* VSSe (P3m1), (0001) in-plane biaxial strain of -1%: PBE+D3(BJ) mean atomic volume 18 Å^3/atom
* Li$_{2}$La$_{2}$Ti$_{3}$O$_{10}$ (I4/mmm): DFT-PBEsol a 3.836 Å, c 26.25 Å, D$_{calc}$ 5.118 g/cm3, nearest-neighbor distance averaged over all atoms 1.976 Å, minimum first-shell distance around Ti 1.773 Å, maximum distance from Ti to its first-shell neighbors 1.960 Å [experiment: a = 3.83, c = 26.56 Å (powder X-ray diffraction)]
* AgCuBr$_{2}$ (P3m1), (0001) plane strained biaxially by +1.5%, remaining dimensions unchanged: DFT-PBE calculated band gap E$_{g}$ 0.4 eV
* Cd4Zn2S3Se3 (P3m1): Stillinger-Weber (force field) bulk modulus K 65 GPa
* K$_{2}$ZnC$_{2}$O$_{6}$ (R$\bar{3}$m): DFT-PBEsol formation enthalpy -1.7 eV per atom
* InGaAl2N4 (P-42m), +1% biaxial strain in the (001) plane, other dimensions held: r2SCAN+D3(BJ) strain-induced change in total energy 2.634 meV/atom, mean in-plane stress σ$_{∥}$ (positive = tensile) 4.064 GPa
* NiTi (P21/m): RPBE formation enthalpy -0.4 eV per atom [experiment: NiTi (phase not stated): formation enthalpy = -15.9 kcal/mol (298 K)]
* Sr$_{2}$TiSnO$_{6}$ (I4/m): WC (remark: doubtful: it includes the strain energy of another functional's geometry) formation enthalpy -2.9 eV per atom
* FeCoNi$_{2}$ (Cm), (001) in-plane biaxial strain of +1%: DFT (LDA) mean atomic volume 10 Å^3/atom
* Ta$_{4}$AlGeC$_{2}$ (P$\bar{6}$m2): DFT-PBE DOS near E$_{F}$ (about ±0.2 eV) 0.342 states/eV per atom
* SnSiO$_{4}$ (Cmmm), (001) in-plane biaxial strain of -1.5%: PET-MAD-S 1.6 (machine-learned potential) softest optical mode frequency at q = 0 (negative if unstable) 145.2 cm^-1
* westerveldite (FeAs), (001) in-plane biaxial strain of +0.8%: DFT-PBEsol a 5.426 Å, unit-cell parameter b 3.245 Å, c 5.923 Å, D$_{calc}$ 8.330 g/cm3, nearest-neighbor distance averaged over all atoms 2.309 Å, minimum first-shell distance around As 2.309 Å [experiment: FeAs (Pnma): a = 5.44, b = 3.371, c = 6.026 Å (diffraction, on the paper's own axes); unstrained FeAs (Pnma): density = 7.83 g/cm³]
* CrCuPb2Bi (P42/mnm): DFT-PBE mean atomic volume 25 Å^3/atom
* K2SnGeCl6 (Pm), +1.5% biaxial strain in the (100) plane: DFT-PBEsol average electron effective mass 1.49 m₀
* V$_{2}$NbMoO$_{8}$ (Pm): PET-OMat-S (machine-learned potential) (remark: doubtful: it relaxed to a cell whose proportions differ from the given one's by over 8%) mean atomic volume 11 Å^3/atom
* ZrMn$_{6}$Sn$_{4}$Ge$_{2}$ (P6/mmm): DFT-PBE mean atomic volume 16 Å^3/atom